Simulation summary

[r2SCAN meta-GGA] Pd5Cu2Ga in Pbam: heat of formation = -0.3 eV per atom
[r2SCAN+U] Zn2Mo3O8 in P63mc, no. 186: volume per atom = 11 Å^3/atom [experiment: volume = 11.00 Å³/atom (18 K, diffraction)]
[r2SCAN meta-GGA] K2AgAlSbAs in C2/m, no. 12: heat of formation = -0.5 eV per atom
[HSE06+D3] Cu2VTe2 in P-3m1, no. 164: magnetic moment = 0.0 Bohr magnetons per atom